{"formula": "orthorhombic BaCeO3", "sg": "Pnma", "xc": "PET-OMat-S (machine-learned potential)", "volume per atom [Å^3/atom]": 17.5, "experimental value": "volume 17.01 Å³/atom (diffraction)"}
{"formula": "MgSb2", "sg": "P21/m", "xc": "PBEsol", "volume per atom [Å^3/atom]": 25.9}
{"formula": "Ir2Al9", "sg": "P21/c", "xc": "PBE", "separation of the closest pair of atoms [Å]": 2.470}
{"formula": "marcasite-type FeSe2", "case": "(010) face, 14.5 Å film", "xc": "PBEsol", "remark": "doubtful", "EA [eV]": 4.82}